Simulation summary

K6B2AsP3 (space group P1) by r2SCAN -> static dielectric constant ε0 8.7
LiNaCl2 (space group Amm2, #38) by PBEsol (remark: doubtful: the cell and its end members may not have kept one structure) -> mixing enthalpy with respect to P63/mmc LiCl and P63/mmc NaCl 44.61 meV/atom
Al2Cu3AgNi (space group Cm, #8) by r2SCAN (remark: doubtful: the cell and its end members may not have kept one structure) -> mixing enthalpy with respect to C2/m Ag2Cu3Al2 and C2/m Ni2Cu3Al2 19.86 meV/atom
BeNaP (space group P-6m2, #187) by r2SCAN -> atomic volume 17.3 Å³ per atom
Ag2MgCa3 (space group P4/mmm, #123) by HSE06 (remark: without LO-TO splitting) -> highest phonon wavenumber at q = 0 (without LO–TO splitting) 192 cm⁻¹
cinnabar-type HgSe, -1.5% biaxial strain in the (11-20) plane by MACE-MPA-0+D3(BJ) (machine-learned potential) -> atomic volume 25.9 Å³ per atom [experimental value: unstrained HgSe (F-43m): volume = 28.07 Å³/atom (diffraction)]
33R-SiC, -1.5% biaxial strain in the (0001) plane by MEAM (force field) -> strain energy 8.544 meV/atom, direction-averaged in-plane stress σip (positive for tension) -8.892 GPa
Ni2TaP2 (space group P-3m1, #164) by PBEsol -> density of states N(E) averaged over approximately EF ± 0.2 eV 0.547 states/eV per atom, Hill-averaged shear modulus GH 65.99 GPa, Young's modulus (Voigt–Reuss–Hill average) 179.2 GPa, elastic stiffness c11 316.5 GPa, elastic stiffness c12 148.1 GPa, elastic stiffness c13 161.3 GPa
AcKSeTe (space group R3m, #160) by HSE03 -> calculated direct gap Eg,dir 2.946 eV
La2SrTe2F4 (space group I4/mmm, #139) by optPBE-vdW -> B0 66 GPa
CaBaOSe (space group P63mc, #186) by HSE06 -> elastic Debye temperature θD 237.0 K
AgF2 (space group P21/c, #14), +1% biaxial strain in the (001) plane, other dimensions held by r2SCAN -> density of states N(E) averaged over approximately EF ± 0.2 eV 0.421 states/eV per atom, strain energy 1.078 meV/atom, direction-averaged in-plane stress σip (positive for tension) 1.227 GPa